| Compound | Space group | System | measured | Functional | Remark | Result |
|---|---|---|---|---|---|---|
| stannite Cu2CdGeSe4 | I-42m | - | - | r2SCAN+rVV10 | - | magnetic moment 0.0 μB/atom |
| LiMnTa2O6 | R3 | neutral O vacancy | - | DFT (r2SCAN) | - | net magnetic moment of the vacancy supercell relative to the pristine supercell 3.94 μ_B |
| Ba4Sc2Hf2O11 | I4/mmm | - | - | hybrid DFT (HSE06) | - | computed min. direct gap 3.53 eV |
| Na2La2Ag(BO3)3 | Ima2 | - | - | DFT (r2SCAN) | - | magnetic moment 0.0 μB/atom |
| aluminium oxyhydroxide | I4/m | - | AlO(OH) (phase not stated): bulk modulus 134 GPa | DFT (r2SCAN) | - | bulk modulus 123 GPa |
| Na4Ag4GaAl7O16 | P1 | - | - | hybrid DFT (HSE06) | - | volume per atom 13 Å³ per atom |
| CsLuZn2Te4 | P-3m1 | - | - | r2SCAN+rVV10 | - | volume per atom 33 Å³ per atom |
| CaZn3As3 | P63mc | - | - | DFT (r2SCAN) | - | volume per atom 21 Å³ per atom |
| SnNb3O6 | P63/mcm | - | - | DFT (r2SCAN) | - | bulk modulus 124 GPa |
| SrSn2As2 | R-3m | - | volume 27.27 Å³/atom (diffraction) | r2SCAN+rVV10 | - | volume per atom 28 Å³ per atom |
| LaRhGe3 | Pm-3n | - | - | DFT (r2SCAN) | - | formation energy -0.7 eV atom⁻¹ |
| Rb3MnRh2Sn5O16 | P-1 | - | - | DFT (r2SCAN) | - | shear modulus μ 26 GPa; Young's modulus 69 GPa |
| Ti10Ge5N18 | Cm | - | - | DFT (r2SCAN) | - | formation energy -1.2 eV atom⁻¹ |
| Ca7TiN6 | Ibam | - | - | DFT (r2SCAN) | - | formation energy -1.2 eV atom⁻¹ |
| Al4TiO8 | C2/m | - | - | DFT (r2SCAN) | - | formation energy -3.3 eV atom⁻¹ |
| Y4As2S3 | P2/m | - | - | r2SCAN+D4 | - | magnetic moment 0.0 μB/atom |
| LaScGe | P-62m | - | - | DFT (r2SCAN) | - | ρ_calc 5.47 g cm⁻³; energy above the convex hull of competing phases 39 meV per atom; cohesion energy 4.74 eV atom⁻¹; density of states at the Fermi energy 0.37 per eV per atom |
| NaSn6Ge24TcTe32 | Cm | - | - | r2SCAN+rVV10 | - | magnetic moment 0.0 μB/atom |
| SbTe3 | Cmcm | - | - | r2SCAN+D4 | - | volume per atom 31 Å³ per atom |
| Rb5CuPu6Cl36 | R3 | - | - | r2SCAN+U | the magnetic order is undecided | magnetic moment 0.1 μB/atom |
| Li14UZr6N14 | P-3 | - | - | hybrid DFT (HSE06) | - | computed band gap 0.3 eV |
| Pd8AuAl | P4/m | (121) surface | - | RPBE | - | DFT-RPBE adsorption energy E_ads of H -0.46 eV; ΔE_OH* (RPBE) 0.16 eV; ΔE_H* − ΔE_OH* from RPBE -0.62 eV |
| Ta8CuAu3 | Pmmm | neutral Cu vacancy | - | DFT (r2SCAN) | - | net magnetic moment of the vacancy supercell relative to the pristine supercell 0.00 μ_B |
| Zr3WRe5 | R-3 | (11-26) surface | - | DFT (r2SCAN) | - | work function 4.0 eV |